## Al4AgCuCo2 (No. 21)
WC results
formation enthalpy: -0.32 eV atom⁻¹

## ordered Hf0.5Ti0.5TaSe4 (No. 2)
rev-vdW-DF2 results
formation enthalpy: -1.01 eV atom⁻¹

## ordered ScOCl0.5Br0.5 (No. 25)
SevenNet-0+D3(BJ) (machine-learned potential) results
formation enthalpy: -3.04 eV atom⁻¹

## AlSnS2 (I4/mcm)
PBEsol results
formation enthalpy: -0.73 eV atom⁻¹

## ordered Cs0.5Li0.5CuBr2 (No. 23)
HSE06 results
formation enthalpy: -1.21 eV atom⁻¹

## Cu4Sr4SOSe2F4 (No. 107)
HSE06 results
formation enthalpy: -2.19 eV atom⁻¹

## GaZn2Hf2 (No. 65)
rev-vdW-DF2 results
remark: doubtful: it includes the strain energy of another functional's geometry
formation enthalpy: -0.31 eV atom⁻¹

## GeTe2 (No. 92)
PBEsol results
formation enthalpy: 0.09 eV atom⁻¹

## W2STe3 (P-3m1)
LDA results
remark: doubtful: it includes the strain energy of another functional's geometry
formation enthalpy: -0.28 eV atom⁻¹

## IrTiSi (No. 62)
PBEsol results
formation enthalpy: -1.04 eV atom⁻¹

## TiCu4 (I4/m)
LDA results
remark: doubtful: it includes the strain energy of another functional's geometry
formation enthalpy: -0.08 eV atom⁻¹
measured: TiCu4 (Pnma): formation enthalpy = -27.65 kJ/mol (calorimetry)

## Sn2NbTe2S2Se2 (No. 8)
MACE-MPA-0 (machine-learned potential) results
remark: doubtful: it includes the strain energy of another functional's geometry
formation enthalpy: -0.40 eV atom⁻¹